First-principles data

GGA-PBEsol run on InScLa2O6 [P21/c, #14], -2.4% biaxial strain in the (001) plane finished: hole mass (harmonic mean over directions) = 1.131 m_e, energy relative to the unstrained cell = 13.59 meV/atom, mean in-plane stress, positive in tension = -6.769 GPa
HSE06@PBE run on SrAl2HfO6 [R32] finished: calculated smallest direct gap = 5.506 eV
MACE-MPA-0 (machine-learned potential) run on InAgZr2O6 [I-42m] finished: volume = 13.5 Å³ per atom
r²SCAN run on Pt6CoMn [Pmm2, #25] finished: net moment = 0.98 μB per atom
DFT-LDA run on lithium magnesium borate (LiMgBO3) [C2/c, #15] finished: calculated smallest direct gap = 4.904 eV
rev-vdW-DF2 run on Pb2SnO3 [P21/m], -3.6% uniaxial strain along [100], other dimensions held finished: hole mass (harmonic mean over directions) = 1.287 m_e, energy relative to the unstrained cell = 2.814 meV/atom, uniaxial stress, positive in tension = -1.006 GPa
PBEsol+D3 run on Mg6S5Se [P3m1, #156] finished: mean electron mass = 0.23 electron masses
r2SCAN+rVV10 run on rhenium hexachloride (ReCl6) [R-3, #148], -2% uniaxial strain along [0001] finished: lattice constant a = 5.954 Å, lattice constant c = 15.92 Å, density = 4.067 g/cm³, mean distance to the nearest neighbour = 2.283 Å, shortest distance from Cl to its first shell of neighbours = 2.283 Å, longest distance from Cl to its first shell of neighbours = 2.283 Å
GGA-PBE run on BiInRh2La [I4mm, #107] finished: volume = 24.0 Å³ per atom
r²SCAN run on Al5CuPt [Cm, #8] finished: density = 6.162 g/cm³, mean distance to the nearest neighbour = 2.592 Å, lattice constant a = 12.14 Å, lattice constant b = 2.763 Å, lattice constant c = 6.514 Å, β of the conventional cell = 104.0 °
r²SCAN run on PZT 50/50 (Pb2ZrTiO6) [P4/mmm, #123] finished: volume = 13.3 Å³ per atom
PBE+U run on manganese dioxide (MnO2) [Pa-3, #205], spins alternating (001) planes (remark: doubtful: it includes the strain energy of another functional's geometry) finished: energy relative to the ferromagnetic start = 59.17 meV per Mn atom
CHGNet 0.3.0 (machine-learned potential) run on AlLuBi2O6 [P4/mmm, #123] finished: volume = 13.1 Å³ per atom
GGA-PBEsol run on LiNbO3 [C2/m] finished: calculated smallest direct gap = 3.742 eV [expt.: LiNbO3 (R3c): smallest direct gap 4.12 eV (optical absorption)]
r2SCAN+rVV10 run on Zn3Pd [P-6m2, #187], on the lattice of PdAg3 (remark: doubtful) finished: density of states within about 0.2 eV of the Fermi level = 0.386 states/eV per atom, mean Fermi velocity = 7.033 10⁵ m/s
GGA-PBE run on ordered In0.5Ga0.5S, sheet finished: calculated band gap = 2.11 eV